Calculated properties

Compound & Symmetry & Case & experiment & Theory & Remark & Result \\
\hline
Ta$_2$MoSe$_4$Te$_2$ & P3m1 & -1.2% [11-20] uniaxial strain & - & rVV10 & - & average volume per atom 24.5 Å³/atom \\
HfCu$_4$Al & F-43m & - & - & r²SCAN & - & computed bandgap 0.00 eV \\
HfTe & P4/nmm & - & - & rVV10 & - & average volume per atom 25.8 Å³/atom \\
Cd2Zn3S2Se3 & R3m & +2% biaxial strain in the (11-20) plane, other dimensions held & - & HSE & - & computed bandgap 1.57 eV \\
ordered MgS$_{0.8}$Te$_{0.2}$ & I-4m2 & under biaxial strain of +1% in the (001) plane & - & SG4 & - & strain energy E$_s$ 0.506 meV per atom; avg. in-plane stress (+ = tension) 0.330 GPa \\
CrSi$_2$ & Fddd & under biaxial strain of +1% in the (001) plane & - & r²SCAN & - & minimum optical phonon frequency ω$_{min}$ at the Γ point (imaginary modes negative) 184.7 cm-1 \\
Cs$_2$Na$_2$HfSe$_3$S & P1 & - & - & r²SCAN & - & hole effective mass (harmonic mean over directions) 2.105 m₀ \\
Li$_2$SrPbAs$_2$ & P-3m1 & - & - & SevenNet-l3i5 (machine-learned potential) & - & average volume per atom 22.9 Å³/atom \\
CoPt$_3$ & C2/m & - & - & PET-OMat-S (machine-learned potential) & - & modulus of rigidity (Hill average) 78.37 GPa; polycrystalline Young's modulus (Hill) 209.5 GPa; Poisson's ratio (Voigt–Reuss–Hill average) 0.337; isotropic aggregate V$_P$ 4.175 km/s; polycrystalline transverse sound velocity 2.072 km/s; Θ$_D$ (elastic) 282.9 K \\
Sn$_2$Ge$_7$Si$_3$ & P3m1 & - & - & r²SCAN & - & average volume per atom 24.0 Å³/atom \\
LaLuCu$_2$O$_2$Se$_2$ & P4mm & under biaxial strain of +2% in the (100) plane & - & MACE-MPA-0 (machine-learned potential) & - & strain energy E$_s$ 5.520 meV per atom; avg. in-plane stress (+ = tension) 2.490 GPa \\
CaSc2ZrO6 & R3 & at 5 GPa & - & r2SCAN+D3(BJ) & without LO-TO splitting & highest phonon wavenumber at q = 0 (without LO–TO splitting) 693 cm-1 \\
Ca$_4$H$_5$F$_3$ & P-43m & - & - & LDA & - & isotropic aggregate V$_P$ 7.012 km/s; polycrystalline transverse sound velocity 4.050 km/s; Θ$_D$ (elastic) 577.6 K \\
ZnSe & P6$_3$/mmc & - & ZnSe (F-43m): volume 22.55 Å³/atom (diffraction) & PET-OMAD-S (machine-learned potential) & - & average volume per atom 18.5 Å³/atom \\
Ti$_2$TaBi & P4/mmm & - & - & PET-OMat-S (machine-learned potential) & - & average volume per atom 19.1 Å³/atom \\
VMnIrNi & Pmmm & - & - & PBEsol+SOC & doubtful & average DOS within approximately ±0.2 eV of the Fermi level 0.954 states/eV per atom; maximum spin magnetic moment on a single atom 2.470 μB; maximum absolute local orbital moment 0.033 μB \\
MgRh$_2$PdB & P4/mmm & - & - & HSE & - & computed bandgap 0.00 eV \\
Mn$_3$AsTe$_4$ & I-42m & - & - & r²SCAN & not the ground state & volumetric mass density 4.784 g/cm³; mean nearest-neighbour (NN) spacing 2.740 angstrom; a 6.388 angstrom; lattice constant c 12.76 angstrom; mean Mn-site bond distance (CN = 4) 2.733 angstrom \\
NbZrTa$_2$Si$_2$ & Fmm2 & - & - & GGA-PBEsol & - & average volume per atom 16.5 Å³/atom \\
Pb$_3$Sn$_2$SeTe$_4$ & I4mm & -1.2% [100] uniaxial strain & - & PET-OMAD-S (machine-learned potential) & - & strain energy E$_s$ 0.447 meV per atom; uniaxial stress (+ tensile, − compressive) -0.383 GPa \\
CuSiP$_2$ & I-42d & - & - & HSE & - & average volume per atom 17.9 Å³/atom \\
B1 BaTe & - & - & - & GGA-PBEsol & - & computed bandgap 1.42 eV \\
chalcopyrite-type ZnSnSb$_2$ & - & under biaxial strain of +1.2% in the (001) plane & - & r²SCAN & without LO-TO splitting & highest phonon wavenumber at q = 0 (without LO–TO splitting) 193 cm-1 \\
Pt$_3$Cd & Pm-3m & - & - & rSCAN & - & average DOS within approximately ±0.2 eV of the Fermi level 0.921 states/eV per atom \\
HfSi$_7$ & Fm-3m & - & - & GGA-PBEsol & - & average volume per atom 14.7 Å³/atom \\
Ga$_5$AlN$_6$ & Cmmm & - & - & GGA-PBEsol & - & average volume per atom 9.2 Å³/atom \\
MnCoTe & F-43m & - & - & LDA+SOC & - & magnetic moment per atom 1.33 μB per atom \\
AgAlSiS$_4$ & I-4 & under biaxial strain of -0.5% in the (001) plane & - & N12 & - & minimum optical phonon frequency ω$_{min}$ at the Γ point (imaginary modes negative) 65.07 cm-1; orientationally averaged electronic relative permittivity ε$_r$,∞ 5.022; static refractive index n(0) averaged over directions 2.241; birefringence (n$_e$ − n$_o$) -0.002 \\
TaZrMn$_4$ & F-43m & keeping the HfZrMn$_4$ lattice & - & LDA & - & average DOS within approximately ±0.2 eV of the Fermi level 1.467 states/eV per atom; spin polarization near E$_F$ 6.17 %; maximum spin magnetic moment on a single atom 0.626 μB \\
Nb$_2$MoAl & P4$_2$/mmc & - & - & GGA-PBEsol & - & E$_f$ -0.20 eV atom⁻¹ \\
RbInO2 & R-3m & -1.5% uniaxial strain along [0001] & - & BEEF-vdW & - & computed lowest direct band-gap energy E$_{dir}$ 2.141 eV \\
LaPtSi2 & R-3m & - & - & r2SCAN+rVV10 & doubtful: it includes the strain energy of another functional's geometry & E$_f$ -1.03 eV atom⁻¹ \\